{"formula": "trigonal Al2InP3", "sg": "P3m1, no. 156", "case": "(0001) biaxial strain, ε = -2.4%", "xc": "PBEsol", "hole effective mass m_h* harmonically averaged over directions [m0]": 0.306, "E_strain [meV atom⁻¹]": 13.71, "mean in-plane stress σ_∥ (positive = tensile) [GPa]": -4.274}
{"formula": "H2TaNbO6", "sg": "R3", "xc": "LDA", "remark": "doubtful: it includes the strain energy of another functional's geometry", "formation enthalpy [eV atom⁻¹]": -2.33}
{"formula": "tetragonal ordered Ba0.5Ca0.5O", "sg": "P4/mmm, no. 123", "xc": "rigid-ion Morse (force field)", "frequency of the lowest Γ-point optical mode (negative values denote imaginary frequencies) [1/cm]": 95.85}
{"formula": "trigonal GaInCu2O4", "sg": "P-3m1, no. 164", "xc": "PBE", "unit-cell edge length a [Å]": 3.186, "c-axis length [Å]": 11.64, "ρ_calc [g/cm^3]": 6.092, "mean nearest-neighbor separation [Å]": 1.922, "shortest O–neighbor distance in the first coordination shell [Å]": 1.855, "maximum first-shell O–neighbour separation r_max [Å]": 2.075}
{"formula": "Zr3Mo4CrN8", "sg": "P3m1", "case": "+0.8% uniaxial strain along [0001]", "xc": "PBEsol", "remark": "doubtful", "density of electronic states g(E) within roughly 0.4 eV on either side of the Fermi level [states/eV per atom]": 0.492, "E_strain [meV atom⁻¹]": 1.204, "applied uniaxial stress (σ > 0 for tension) [GPa]": 4.636}
{"formula": "monoclinic BiSbS3", "sg": "C2, no. 5", "xc": "PET-OMAD-S (machine-learned potential)", "remark": "doubtful: it relaxed to a cell whose proportions differ from the given one's by over 8%", "formation enthalpy [eV atom⁻¹]": -0.26}
{"formula": "trigonal ZrSi3C4", "sg": "P3m1, no. 156", "case": "using the TiSi3C4 cell parameters", "xc": "PBEsol", "mean nearest-neighbor separation [Å]": 1.894, "average distance from the Zr site to its 4 nearest neighbors [Å]": 2.071}
{"formula": "B2 AlRu", "case": "(001) biaxial strain, ε = +2.4%", "xc": "PBE", "frequency of the lowest Γ-point optical mode (negative values denote imaginary frequencies) [1/cm]": 285.8}
{"formula": "tetragonal ordered InP0.2As0.8", "sg": "I-4, no. 82", "case": "(001) biaxial strain, ε = -1%", "xc": "AM05", "theoretical electronic band gap [eV]": 0.00}
{"formula": "tetragonal VNb4N5", "sg": "I4/m, no. 87", "xc": "LDA", "density of electronic states g(E) within roughly 0.2 eV on either side of the Fermi level [states/eV per atom]": 0.551, "spin polarization P close to the Fermi level [%]": 28.29, "maximum local spin moment [Bohr magnetons]": 1.085}
{"formula": "trigonal ordered Ga0.5Al0.5N", "sg": "P3m1, no. 156", "case": "using the InAlN2 cell parameters", "xc": "HSE06", "theoretical electronic band gap [eV]": 2.83}
{"formula": "tetragonal Sn2RbPCl6", "sg": "P4/mmm, no. 123", "case": "+2.4% biaxial (100) strain at constant perpendicular cell length", "xc": "PBE+D3(BJ)", "density of electronic states g(E) within roughly 0.2 eV on either side of the Fermi level [states/eV per atom]": 1.471}
{"formula": "hexagonal Ni2MgRb3F9", "sg": "P63/mmc, no. 194", "xc": "PBE+U", "magnetic moment [μ_B/atom]": 0.27}
{"formula": "rhombohedral FeTlO3", "sg": "R-3c, no. 167", "case": "spin-paired calculation", "xc": "PBE", "atomic volume [A^3/atom]": 10.8, "experiment": "FeTlO3 (Pnma): volume 11.28 Å³/atom (diffraction)"}
{"formula": "galena (PbS)", "sg": "Fm-3m, no. 225", "case": "+1.5% [001] uniaxial strain", "xc": "PBEsol", "E_strain [meV atom⁻¹]": 2.473, "applied uniaxial stress (σ > 0 for tension) [GPa]": 1.991}
{"formula": "trigonal ordered Sc0.5Al0.5N", "sg": "P3m1, no. 156", "xc": "PBE", "static k value": 11.9}